Computed values

Mn₂CoFe₃ [C2/m], (001) in-plane biaxial strain of +1.6%
functional: GGA-PBEsol
remark: doubtful
calculated bandgap energy: 0.0 eV

TiWTe₄ [Cm]
functional: r²SCAN-L
calculated bandgap energy: 0.0 eV

In₃ScC₃ [P6₃/mmc], using the ScGa₃C₃ cell parameters
functional: GGA-PBEsol
calculated bandgap energy: 0.6 eV

SnV₂O₆ [P-31m], in the ferromagnetic phase
functional: GGA-PBEsol
calculated bandgap energy: 0.0 eV

Pt₂NbSSe₅ [P3m1]
functional: r²SCAN-L
calculated bandgap energy: 0.0 eV

Ni₂PtIrW₂ [P4mm]
functional: HSE
calculated bandgap energy: 0.0 eV

cyclododecasulfur (sulphur), (010) in-plane biaxial strain of +2.4%
functional: HSE12
calculated bandgap energy: 3.6 eV
lab value: unstrained S (orthorhombic, Fddd): band gap = 2.6 eV

NbLu₂LiO₆ [P2₁/c], using the LiLa₂NbO₆ cell parameters
functional: DSH
calculated bandgap energy: 6.5 eV

C₉H₈ClNO₃ [P-1]
functional: HSE06+D3
calculated bandgap energy: 4.3 eV

delafossite NbCuN₂
functional: PBEsol0
calculated bandgap energy: 1.9 eV
lab value: optical gap = 1.3 eV (optical absorption onset)

Ru2CoPt4Ti [P4/mmm]
functional: HISS
remark: not the ground state
calculated bandgap energy: 0.0 eV

CuCNSe [P6₃mc], using the CuCNS cell parameters
functional: TPSSh
calculated bandgap energy: 2.4 eV

InSr [Pm-3m]
functional: HSE12s
calculated bandgap energy: 0.0 eV

PbBi₂FeO₆ [R3]
functional: r²SCAN
calculated bandgap energy: 0.0 eV

C₁₀H₆S₂ [P-1], at p = 4 GPa
functional: DFT-LDA
calculated bandgap energy: 1.9 eV

MoHfN₂ [P-6m2]
functional: DFT-LDA
calculated bandgap energy: 0.0 eV